Formula	Space group	Case	Theory	Remark	Result	lab value
spinel cadmium indium oxide	-	-	PBE0	-	formation energy -1.52 eV atom⁻¹	-
Ce7Ni3	P63mc	-	DFT-LDA	it relaxed far from the starting structure	cell parameter a 9.149 Å; cell parameter along the c axis 5.821 Å	-
orthorhombic magnesium tetraboride	Pnma, #62	structure from r2SCAN relaxation	AFQMC	-	energy of cohesion 5.25 eV atom⁻¹	-
sulvanite copper niobium selenide	P-43m, #215	structure from r2SCAN relaxation	HISS	-	calculated minimum direct band gap 3.01 eV	smallest direct gap = 2.45 eV (powder, optical absorption)
cubic Sc-Co compound ScCo2	Fd-3m, #227	-	vdW-DF2	-	atomic volume 14.4 A^3/atom	volume = 13.63 Å³/atom (diffraction)
tetragonal zirconium trialuminide	-	-	HSE06 hybrid DFT	-	formation energy -0.56 eV atom⁻¹	formation enthalpy = -206.4 kJ/mol (D023 tetragonal (tI16), 298 K, solution calorimetry in liquid Al)
cubic La-Ti-Al compound LaTi2Al20	Fd-3m, #227	-	rev-vdW-DF2	-	atomic volume 17.3 A^3/atom	volume = 17.52 Å³/atom (298 K, diffraction)
LiZnP	F-43m	on the r2SCAN structure	DD-RSH-CAM with spin-orbit coupling	-	calculated minimum direct band gap 2.76 eV	-
monoclinic K3Ta2AsS11	Cc, #9	-	PBE0	-	calculated minimum direct band gap 3.61 eV	optical gap = 2.21 eV (powder, electronic absorption spectroscopy)
orthorhombic gadolinium manganite	Pnma, #62	-	r2SCAN+D4	-	μ_spin(Gd) 6.85 μ_B; μ_spin(Mn) 3.26 μ_B	-
MnNi	P4/mmm	-	vdW-DF-cx	-	cell parameter a 2.509 Å; cell parameter along the c axis 3.552 Å	a = 2.6, c = 3.55 Å (L1_0, small primitive tetragonal cell)
MnPd	Pm-3m	-	r2SCAN+rVV10	-	energy of cohesion 4.50 eV atom⁻¹	-
LaCuOTe	P4/nmm	-	r2SCANh	-	calculated minimum direct band gap 2.17 eV	band gap = 2.4 eV (powder, optical measurement)
Sc5Si3	P63/mcm	-	HSE06+D3	-	cell parameter a 7.758 Å; cell parameter along the c axis 5.697 Å	a = 7.861, c = 5.812 Å (cell quoted from ICSD entry 23932)
orthorhombic thallium copper tin sulfide Tl2Cu2SnS4	Ibam, #72	-	HSEsol	-	cell parameter a 5.282 Å; lattice parameter b 11.288 Å; cell parameter along the c axis 13.392 Å	a = 5.379, b = 11.268, c = 13.413 Å (175 K, diffraction, on the paper's own axes)
InTe	Fm-3m	-	PET-MAD, harmonic, on a structure that the potential relaxed and DFT didn't	-	zone-center transverse-optic mode frequency ωTO 80.5 cm^-1	-
Li2CdGeS4	Pmn21	on the r2SCAN structure	CAM-B3LYP	-	calculated minimum direct band gap 6.20 eV	band gap = 3.1 eV (powder, diffuse reflectance)
rhombohedral potassium iodate	-	-	PBE+D3	-	formation energy -1.00 eV atom⁻¹	KIO3 (P1): formation enthalpy = -501.4 kJ/mol (298 K)
chalcopyrite-type zinc tin diphosphide	-	-	PBEsol, Reuss's bound at 300 K, on the crystal relaxed again in that	-	K0 71 GPa	bulk modulus = 69.4 GPa (chalcopyrite, 298 K)
alpha-tetraphosphorus trisulfide	-	-	rVV10	-	formation energy -0.14 eV atom⁻¹	formation enthalpy = -0.229 eV/atom (298 K)
orthorhombic yttrium barium cuprate	Pmmm, #47	-	r2SCANh	in its own antiferromagnetic order	total magnetic moment per atom 0.00 μ_B/atom	-
cubic cadmium(II) selenide	F-43m, #216	-	r2SCAN meta-GGA	-	isotropic modulus of rigidity 15.3 GPa; Young's modulus (isotropic average) 41.7 GPa; ν (polycrystalline) 0.365; second-order elastic constant C11 62.9 GPa; second-order elastic constant C12 45.7 GPa; second-order elastic constant C13 45.7 GPa	CdSe (F-43m): Young's modulus = 53 GPa (film, on GaSb (211)B substrate, nanoindentation); CdSe (P63mc): shear modulus = 15.29 GPa (polycrystal, 295 K, from pulse-echo speeds of sound), Poisson's ratio = 0.37
HoMnO3	P63cm	-	RPBE	-	isotropic modulus of rigidity 66.2 GPa; Young's modulus (isotropic average) 171 GPa; ν (polycrystalline) 0.289; second-order elastic constant C11 187 GPa; second-order elastic constant C12 80.0 GPa; second-order elastic constant C13 108 GPa	-
MnP-type NiSi	Pnma	-	B3LYP	-	cell parameter a 5.173 Å; lattice parameter b 3.387 Å; cell parameter along the c axis 5.638 Å	a = 5.18, b = 3.34, c = 5.62 Å (diffraction, on the paper's own axes)
monoclinic CuCd(SeO3)2	P21/c, #14	-	RPBE	it relaxed far from the starting structure	formation energy -0.73 eV atom⁻¹	-
fangite (Tl3AsS4)	-	-	OFR2	-	formation energy -0.34 eV atom⁻¹	-
CaI2	P-3m1	-	r2SCAN-L	-	atomic volume 42.0 A^3/atom	-
dolomite CaMg(CO3)2	R-3	on the r2SCAN+rVV10 structure	r2SCAN meta-GGA	-	electronic dielectric constant 2.67	-
AlB2-type HfB2	P6/mmm	-	RPBE	-	cell parameter a 3.163 Å; cell parameter along the c axis 3.508 Å	a = 3.141 Å (hexagonal)
hexagonal terbium indate	P63cm, #185	-	r2SCAN meta-GGA	-	cell parameter a 6.310 Å	a = 6.309, c = 12.307 Å (273 K, diffraction)
full-Heusler Ni2NbGa	-	-	optB88-vdW	-	formation energy -0.33 eV atom⁻¹	-
spinel CdCr2Se4	Fd-3m	-	revTPSS	-	isotropic modulus of rigidity 24.4 GPa; Young's modulus (isotropic average) 65.6 GPa; ν (polycrystalline) 0.346; second-order elastic constant C11 91.8 GPa; second-order elastic constant C12 60.9 GPa; second-order elastic constant C13 60.9 GPa	-